Simulation summary

Calculations on InAuPdSb [F-43m] with DFT (PBE) yield a theoretical band-gap energy of 0.0 eV.
Calculations on luzonite Al0.25Ga0.75As with PET-OMAD-S (machine-learned potential) (remark: without LO-TO splitting) yield a highest-frequency Γ mode without LO–TO splitting of 344 1/cm.
Calculations on La2Pd2ZnSn [Pc] (+2.4% biaxial strain in the (100) plane) with DFT (PBEsol) yield an a-axis length of 5.621 angstrom, a length of lattice vector b of 6.006 angstrom, a c of 8.814 angstrom, a mass density of 8.183 g/cc, a mean nearest-neighbor separation of 2.728 angstrom and a minimum first-shell coordination distance d_min of La of 3.019 angstrom.
With MACE-MPA-0+D3(BJ) (machine-learned potential), we obtain for a 2D form of ordered In0.5Ga0.5S (with the lattice vectors of InGaSe2) (remark: without LO-TO splitting) a highest-frequency Γ mode without LO–TO splitting of 282 1/cm.
With r2SCAN+rVV10, we obtain for LaCrGe3 [P6_3/mmc] (-2% isotropic strain within the (0001) plane) a theoretical band-gap energy of 0.0 eV. In the lab, unstrained LaCrGe3 (hexagonal, P63/mmc) shows a band gap of 0 eV (metallic, no gap).
Calculations on PbSi5C5Sn [P3m1] (+1.6% isotropic strain within the (0001) plane) with rev-vdW-DF2 yield a density of states within about 0.4 eV of the Fermi energy of 0.139 states/eV per atom, a total energy per atom referenced to zero strain of 9.129 meV atom⁻¹ and a half-trace of the in-plane stress tensor (compression negative) of 6.511 GPa.
With r2SCAN+D4, we obtain for ordered In0.5Ga0.5P [Cm] an electron effective mass m* of 0.10 mₑ. In the lab, In0.5Ga0.5P (alloy, F-43m) shows an electron mass of 0.092 m_e (film, optically detected cyclotron resonance).
With DFT (PBEsol), we obtain for NbP [P-6m2] (with the lattice vectors of MoP) a minimum optical phonon frequency ω_min at the Γ point (imaginary modes negative) of 426.3 1/cm.
Calculations on HfMoN2 [P-6m2] (+0.5% isotropic strain within the (11-20) plane) with DFT (PBEsol) yield a density of states within about 0.2 eV of the Fermi energy of 0.614 states/eV per atom, a total energy per atom referenced to zero strain of 0.750 meV atom⁻¹ and a half-trace of the in-plane stress tensor (compression negative) of 2.607 GPa.
Calculations on FeNiH4 [Cmmm] with DFT (PBE) yield a magnetic moment of 0.4 μB per atom.
With GFN1-xTB (tight binding), we obtain for ordered Sn0.25Si0.75 [R3m] (-1.5% isotropic strain within the (0001) plane) a cell volume per atom of 24 Å^3/atom.
With PBE0@PBE, we obtain for Ba3WO6 [R-3] ((0001) plane strained biaxially by +1.6%, remaining dimensions unchanged) a theoretical direct gap Eg,dir of 5.378 eV.
Calculations on ordered AlP0.25As0.75 [Pmm2] (with the lattice vectors of Ga4PAs3) with DFT (r2SCAN) yield a compression modulus of 82 GPa.
With PBE+D3(BJ), we obtain for AsAl3B4N8 [Pmm2] a mass density of 3.013 g/cc, a mean nearest-neighbor separation of 1.588 angstrom, an a-axis length of 2.795 angstrom, a length of lattice vector b of 5.982 angstrom, a c of 10.26 angstrom and a mean bond length between the As site and its 3 nearest neighbours of 1.808 angstrom.
With DFT (LDA), we obtain for CoNiSn2 [Pnnm] (remark: doubtful: it includes the strain energy of another functional's geometry) a formation energy per atom of -0.2 eV/atom.
With SevenNet-0 (machine-learned potential), we obtain for Sr2PbZrO6 [Fm-3m] (remark: without LO-TO splitting) a highest-frequency Γ mode without LO–TO splitting of 780 1/cm.
With DFT (r2SCAN), we obtain for pyrite-type RuS2 [Pa-3] a theoretical band-gap energy of 0.9 eV. When it is measured, the band gap is 1.3 eV (single crystal, optical).
Calculations on MgHfTiO5 [Amm2] (-3% isotropic strain within the (100) plane) with DFT (PBEsol) yield a cell volume per atom of 12 Å^3/atom.
Calculations on Na2FeO4 [Cmcm] (-2.4% isotropic strain within the (001) plane) with hybrid DFT (HSE06) yield a maximum spin magnetic moment on a single atom of 1.487 μ_B.
With DFT (PBEsol), we obtain for w-BN [P6_3mc] (ε_[11-20] = +3%, uniaxial) (remark: without LO-TO splitting) a highest-frequency Γ mode without LO–TO splitting of 1104 1/cm. Experimentally, unstrained BN (hexagonal, P63/mmc) has a highest zone-centre phonon of 1370 cm⁻¹ (Lorentz oscillator parameters from literature infrared data).
Calculations on Ta3AlC2 MAX phase ((10-10) plane strained biaxially by +2.4%, remaining dimensions unchanged) with PET-OMat-S (machine-learned potential) yield a total energy per atom referenced to zero strain of 23.44 meV atom⁻¹ and a half-trace of the in-plane stress tensor (compression negative) of 10.87 GPa.
With vdW-DF-C09, we obtain for HfTiN2 [Pmmn] (remark: without LO-TO splitting) a highest-frequency Γ mode without LO–TO splitting of 683 1/cm.
With DFT (PBE), we obtain for Fe2Co2N [P4/mmm] (+0.8% isotropic strain within the (001) plane) a cell volume per atom of 11 Å^3/atom.
With PW91, we obtain for half-Heusler ScNiBi a cell volume per atom of 20 Å^3/atom.
With r2SCAN+rVV10, we obtain for HfPdS4 [P2/m] a mass density of 5.586 g/cc, a mean nearest-neighbor separation of 2.443 angstrom, an a-axis length of 5.728 angstrom, a length of lattice vector b of 3.590 angstrom, a c of 5.973 angstrom and an interaxial angle β in the conventional cell of 91.35 degrees.
Calculations on inverse perovskite Ba3PbO [Pm-3m] with rSCAN yield a compression modulus of 38 GPa.
With DFT (PBEsol), we obtain for MnPtP [F-43m] a mass density of 9.676 g/cc, a mean nearest-neighbor separation of 2.502 angstrom, an a-axis length of 5.778 angstrom and a mean bond length between the P site and its 4 nearest neighbours of 2.502 angstrom.
Calculations on CrFeCl4 [Cm] (-2.4% isotropic strain within the (001) plane) with rev-vdW-DF2 yield a magnetic moment of 1.3 μB per atom.
Calculations on La2PdCoSi4 [Amm2] (8 GPa) with DFT (PBEsol) yield a cell volume per atom of 17 Å^3/atom.
With DFT (PBEsol), we obtain for AgHV2O6 [R3] a cell volume per atom of 10 Å^3/atom.
With hybrid DFT (HSE06), we obtain for rutile TiO2 [P4_2/mnm] (+1% isotropic strain within the (001) plane) a theoretical band-gap energy of 3.4 eV. Experimentally, unstrained TiO2 (rutile, P42/mnm) has a band gap of 3.0 eV.
Calculations on Eu2SnBi3 [P63/mmc] with PBE+U yield a maximum spin magnetic moment on a single atom of 6.790 μ_B.